Calculated properties

When Zr6In3CAs2 in Cm, #8 is calculated with HSE06, the DOS within ~0.4 eV of E_F is 0.373 states/eV per atom and the Zr2InAs–Zr2InC mixing energy (R3m endmembers as reference) is 43.7 meV atom⁻¹.
We ran rVV10 on Ga4TeSe2S in Cm, #8 and found that its volume per atom is 26 Å³/atom.
We ran LDA on SrCa2N2 in P-3m1, #164 and found that its computed energy gap is 1.8 eV.
When WZ indium monophosphide is calculated with B3PW91, the computed energy gap is 1.6 eV. In experiments on InP (P63mc), the band gap is 1.42 eV (nanostructure, 300 K, photoluminescence).
We ran HSE06 on Sc3MoRu4 in P4/mmm, #123 and found that its DOS within ~0.2 eV of E_F is 0.346 states/eV per atom, its modulus of rigidity (Hill average) is 89.28 GPa, its E_VRH is 229.2 GPa, its C11 is 320.8 GPa, its C12 is 113.0 GPa and its C13 is 100.6 GPa.
When Ti3Sb in Pm-3n is calculated with HSE06, the volume per atom is 17 Å³/atom. In the lab, it shows a volume of 17.76 Å³/atom (diffraction).
When MgCrCl6 in R-3, #148 is calculated with PBEsol, the density is 2.894 g cm⁻³, the average distance from each atom to its closest neighbor is 2.306 Å, the cell parameter a is 5.975 Å, the c-axis lattice parameter is 16.09 Å and the average Cl-site bond length (2 nearest neighbors) is 2.390 Å.
When MgYZn4 in Immm, #71 is calculated with LDA (remark: doubtful: it includes the strain energy of another functional's geometry), the heat of formation is -0.2 eV per atom.
We ran SevenNet-0 (machine-learned potential) on MgHfAu2 in Fm-3m, #225 and found that its heat of formation is -0.6 eV per atom.
When zirconium titanate (ZrTiO4) in C2, #5 (biaxially strained by -3% in the (001) plane) is calculated with evGW0@PBEsol, the computed E_g^dir is 5.047 eV. When unstrained ZrTiO4 (alloy, Pbcn) is measured, the band gap is 3.65 eV (diffuse reflectance at room temperature).
We ran PBEsol on LaRhPoO6 in P312, #149 and found that its lowest zone-center optical phonon frequency (negative if imaginary) is 100.4 cm^-1.
When HfZrSe2Te2 in C2/m is calculated with r²SCAN+rVV10, the heat of formation is -1.3 eV per atom.